Computed values

Compound; Space group; Case; Method; Remark; Result; observed
TiTeSe2O8; Ibca; -; HSE06, on the structure from r2SCAN+rVV10; -; ε_∞ (HSE06) 4.66; -
CsDySb2Te5; Pnma; temperature: 300; r2SCAN+rVV10; -; "largest eigenvalue of κ_lat (r2SCAN, phonon BTE, T = 300 K) 0.95 W m-1 K-1; Tr(κ_L)/3 of the isotopically pure material at 300 K (BTE, r2SCAN functional) 0.54 W m-1 K-1; four-phonon scattering rate of heat-carrying phonons normalized to their total rate at 300 K (Boltzmann equation, r2SCAN functional) 11.0 %; phonon MFP at 50% of cumulative κ_L at 300 K from the Boltzmann transport equation with r2SCAN 7.6 nm; r2SCAN phonon thermal conductivity in the a direction at 300 K from Boltzmann transport theory 0.34 W m-1 K-1; component of the lattice thermal conductivity tensor along b at 300 K (DFT-r2SCAN, BTE) 0.95 W m-1 K-1"; -
AlAsO4; Cmmm; -; r2SCAN; -; "shear modulus 160 GPa; elastic modulus 391 GPa"; -
NbO-type molybdenum mononitride; -; -; r2SCAN; -; average volume per atom 11.4 Å³ per atom; MoN (P63mc): volume 10.01 Å³/atom (diffraction)
Zr-Sn compound Zr2Sn; #140; spin-orbit: if heavy; the bands' velocities (r2SCAN, with PBEsol's spin-orbit correction); -; Drude plasma frequency from r2SCAN, SOC-corrected where applicable 3.31 eV; -
potassium telluride (K2Te); #136; -; r2SCAN; -; net magnetic moment μ 0.00 Bohr magnetons per atom; -
Li2YScC2; P-4m2; temperature: 300; Boltzmann equation in the hybrid HSE06; -; "orientation-averaged phonon thermal conductivity at 300 K calculated with the HSE06 hybrid functional 21.6 W m-1 K-1; κ_L along the lowest-κ direction at 300 K (HSE06, BTE) 19.93 W m-1 K-1; κ_ph anisotropy ratio (max/min, 300 K, HSE06-BTE) 1.12; mode-averaged relative phonon linewidth ⟨Γ/ω⟩ (HSE06 + BTE, 300 K) 1.20 %; relative weight of the Wigner coherence term in κ_lat at 300 K (BTE with the HSE06 hybrid functional) 0.94 %"; -
GaGe2SbTe6; #163; -; r2SCAN+rVV10; -; largest eigenvalue of κ_lat (r2SCAN, phonon BTE, T = 300 K) 1.70 W m-1 K-1; -
Sr2CaOs9Pt3Sb36; #147; (02-21)-oriented surface; r2SCAN; may be polar; γ_surf 1.00 J/m²; -
RuPt5; P4/mmm; -; r2SCAN; -; bulk modulus K 283 GPa; -
Zn3GaAsS3; Pmm2; -; r2SCAN+rVV10; -; net magnetic moment μ 0.00 Bohr magnetons per atom; -
Zn-Ga compound ZnGa3; #221; -; PBEsol; -; "mass density 6.79 g/cm^3; E_hull (compound itself excluded from the hull) 43 meV per atom; density of states at the Fermi level 0.32 per eV per atom"; -
HfAl3C3; P63/mmc; -; r2SCAN, from the optical spectrum; -; plasma frequency of the conduction electrons 4.48 eV; -
ordered Zr0.5Ti0.5; #59; -; r2SCAN; -; "mass density 5.61 g/cm^3; cohesive energy of the solid 5.09 eV/atom; density of states at the Fermi level 0.84 per eV per atom"; -
cadmium diarsenide (CdAs2); #92; temperature: 300, bands: hse06, carriers: holes, doping: 19; perturbation theory (r2SCAN); -; optical dielectric constant (AMSET input) 10.7; -
La2ZrS5; Pnma; -; MPB, on r2SCAN+rVV10 with the gap of HSE06; -; shortest wavelength with anomalous dispersion in a waveguide 768 nm; -